Formula; Symmetry; System; lab value; Functional; Result
β-gallium(II) sulfide; -; -; density 3.86 g/cm³ (298 K), a = 3.587, c = 15.492 Å (hexagonal); rev-vdW-DF2; "density 3.874 g/cm³; mean distance to the nearest neighbour 2.348 Å; lattice constant a 3.602 Å; lattice constant c 15.53 Å; mean distance from the S site to its 3 nearest neighbours 2.348 Å"
pyrochlore lanthanum dititanate; -; uniaxially strained by +3% along [110]; unstrained La2Ti2O7 (monoclinic layered perovskite, P21): density 5.78 g/cm³ (theoretical density from unit cell); PBE; "density 5.527 g/cm³; mean distance to the nearest neighbour 2.076 Å; shortest distance from Ti to its first shell of neighbours 1.988 Å; longest distance from Ti to its first shell of neighbours 2.060 Å; mean transverse strain -0.817 %"
MnRu4; R-3m; -; -; PBEsol; "density 11.86 g/cm³; mean distance to the nearest neighbour 2.578 Å; lattice constant a 2.639 Å; lattice constant c 32.01 Å; mean distance from the Ru site to its 12 nearest neighbours 2.641 Å"
marcasite-type RuSb2; Pnnm; -; density 9.18 g/cm³ (loellingite, 298 K), a = 5.951, b = 6.674, c = 3.179 Å (diffraction, on the paper's own axes); PBEsol; "density 9.082 g/cm³; mean distance to the nearest neighbour 2.615 Å; lattice constant a 5.954 Å; lattice constant b 6.663 Å; lattice constant c 3.176 Å; mean distance from the Sb site to its 4 nearest neighbours 2.700 Å"